Computed values

r2SCAN run on monoclinic Ni2PbSi (P2_1/c, no. 14), no spin finished: energy of formation = -0.16 eV per atom
r2SCAN run on Cs3AuPb4 (Pmmn), (010) surface, another cut (remark: may be polar) finished: surface energy = 0.35 J/m²
r2SCAN run on Ba4Nb4O11 (P4/mmm), (113) surface finished: surface energy = 1.41 J/m²
r2SCAN run on hexagonal Ti6Ga2P (P-62m, no. 189) finished: bulk modulus = 139 GPa
r2SCAN run on NdNiO3 (Pnma), (100) surface finished: surface energy = 1.47 J/m²
r2SCAN run on Mn2CoIn (Imm2) finished: largest atomic moment = 3.81 μB, magnetisation = 0.00 T, size of the spin polarisation at Fermi level = 0.00 %, lead of parallel spins over the best other order = -73 meV per magnetic atom [lab value: Mn2CoIn (F-43m): saturation moment per atom = 0.475 μB (polycrystal, 5 K, SQUID)]
r2SCAN run on cubic Rb2Pb2O3 (110) (I2_13, no. 199) (remark: may be polar) finished: surface energy = 0.46 J/m²
r2SCAN run on rhombohedral Sr6Nb7O21 (R-3, no. 148) finished: bulk modulus = 194 GPa
r2SCAN run on Ba6N3Br2F (P-3m1) finished: density = 5.34 g/cm³, energy above competing phases = 4 meV/atom, cohesive energy = 4.13 eV/atom
r2SCAN+U run on Magnéli phase V5O9 (remark: not an altermagnet) finished: spin polarisation of a current along its best direction = 0.00 %, largest altermagnetic splitting = 0.00 eV, mean altermagnetic splitting = 0.000 eV
the filling of voids (a learned potential's choice of filling) run on Fe4AlGe (P3m1), element: N finished: N atoms taken up per formula unit = 1
r2SCAN run on Rb3TlF6 (I4/mmm) finished: net moment = 0.00 μB per atom